First-principles data

HFeO2 (Cmcm) was studied in DFT-PBEsol (remark: not the ground state; doubtful: the cell's symmetry or starting geometry may have kept it from a lower structure), where its b-axis length equals 11.41 angstrom, its crystal density equals 4.517 g/cc and its average nearest-neighbor distance equals 1.563 angstrom. In the lab, it shows a = 3.08, b = 12.5, c = 3.87 Å (295 K, on the paper's own axes) and a density of 4.09 g/cm³ (γ, lepidocrocite). Within rVV10, the zirconium tin selenide ZrSnSe4 (C2/m) (+2% uniaxial strain parallel to [001]) is found to have a density of states within about 0.2 eV of the Fermi energy of 0.254 states/eV per atom. A two-dimensional (2D) nanosheet of Hf1 Se3 Te1 Ti1 was studied in WC (remark: doubtful), where its density of states within about 0.2 eV of the Fermi energy equals 0.271 states/eV per atom. Within DFT (LDA), δ-LiAlO2 is found to have a mh* (harmonic average over directions) of 1.312 m_0. Mn2PdCdSb2 (Pm) was studied in DFT-PBEsol (remark: doubtful: the cells may differ in a second way, such as a distortion that only some of them made, so their differences needn't come from the stated change), where its crystal density equals 8.122 g/cc, its average nearest-neighbor distance equals 2.667 angstrom, its length of lattice vector a equals 6.775 angstrom, its b-axis length equals 4.352 angstrom, its lattice constant c equals 7.943 angstrom and its lattice angle β of the conventional cell equals 92.31 deg. Within MACE-MPA-0 (machine-learned potential), C1 Nb3 O2 (P-3m1) is found to have a C44 of 41.98 GPa, a Poisson's ratio (Hill) of 0.388, an aggregate compressional wave velocity VP of 6.316 km s⁻¹, a transverse sound velocity vt of the polycrystalline aggregate of 2.707 km s⁻¹ and an elastic-constant Debye temperature TD of 406.2 K. Within PET-MAD-S 1.6 (machine-learned potential), the indium gallium nitride InGaN2 (P3m1) ((10-10) biaxial strain, ε = +1%) is found to have a cell volume per atom of 13.6 Å^3/atom. the calcium titanium tin oxide Ca2TiSnO6 (Pmm2) was studied in rigid-ion Morse (force field) (remark: doubtful), where its cell volume per atom equals 12.2 Å^3/atom. MnFeCo3Ni3 intermetallic (Pmm2) was studied in PET-OMat-S (machine-learned potential), where its cell volume per atom equals 11.1 Å^3/atom. the silver sodium chloride AgNaCl2 (R-3m) was studied in HSE06@PBE, where its computed E_gap equals 4.05 eV. Within HSE06@PBE, a two-dimensional (2D) nanosheet of Ge2 S3 Se1 is found to have a computed minimum direct band gap of 1.041 eV. Within DFT-r2SCAN, the vanadium nickel silicide VNiSi (F-43m) is found to have an E_form of -0.38 eV/atom. A two-dimensional (2D) nanosheet of CNH6F was studied in rev-vdW-DF2 (remark: doubtful), where its valence band maximum below the vacuum level equals 7.69 eV. the ruthenium iron silicide RuFe3Si4 (R3) ((0001) biaxial strain, ε = +0.5%) was studied in DFT-PBEsol (remark: doubtful: the gap is so narrow that the bands may be crossed or inverted), where its computed minimum direct band gap equals 0.172 eV. Within DFT-PBE, NbCrSi (P-62m) is found to have a density of states within about 0.2 eV of the Fermi energy of 0.538 states/eV per atom. In1 P1 S2 (P-6m2) was studied in rVV10, where its cell volume per atom equals 21.9 Å^3/atom. Within DFT-PBE, the barium zirconium titanium oxide Ba2ZrTiO6 (Pmm2) (external pressure of 3 GPa) is found to have a distance from oxygen to the furthest atom in its first coordination sphere of 2.125 angstrom and a volume change of -2.135 %. B2 N3 Sb1 (Fmm2) was studied in rev-vdW-DF2, where its crystal density equals 4.543 g/cc, its average nearest-neighbor distance equals 1.561 angstrom, its length of lattice vector a equals 6.133 angstrom, its b-axis length equals 8.758 angstrom, its lattice constant c equals 5.047 angstrom and its average distance from the Sb site to its 3 nearest neighbors equals 2.176 angstrom. Within HSE06@PBE, the cadmium zinc telluride CdZn3Te4 (Amm2) is found to have a computed minimum direct band gap of 1.627 eV. Within PET-OMAD-S (machine-learned potential), HfO2 (P6422) (at 2 GPa) is found to have a cell volume per atom of 17.9 Å^3/atom. As measured, HfO2 (P21/c) at ambient pressure has a volume of 11.53 Å³/atom (diffraction). Within HSE06@PBE, the aluminum gallium oxide AlGa3O6 (Cm) ((001) biaxial strain, ε = +0.75%) is found to have a computed minimum direct band gap of 4.419 eV. As measured, Al0.5Ga1.5O3 (alloy, monoclinic beta, C2/m) has a band gap of 5.15 eV (film, XPS energy loss onset). Within WC, cubic perovskite CsMgF3 is found to have a Poisson's ratio (Hill) of 0.256, an aggregate compressional wave velocity VP of 5.046 km s⁻¹, a transverse sound velocity vt of the polycrystalline aggregate of 2.889 km s⁻¹ and an elastic-constant Debye temperature TD of 390.1 K. Ba1 Nb1 O6 Sr1 Ti1 (P4mm) (biaxially strained by +2.4% in the (001) plane, cell otherwise fixed) was studied in DFT-PBEsol, where its average nearest-neighbor distance equals 2.169 angstrom, its smallest first-neighbour distance of oxygen equals 1.957 angstrom and its distance from oxygen to the furthest atom in its first coordination sphere equals 2.049 angstrom. Within MACE-MPA-0 (machine-learned potential), NaCl-type MgSe ((111) biaxial strain, ε = -1.2%) is found to have a strain energy per atom of 2.588 meV/atom and an average in-plane normal stress (+ tensile, − compressive) of -1.696 GPa.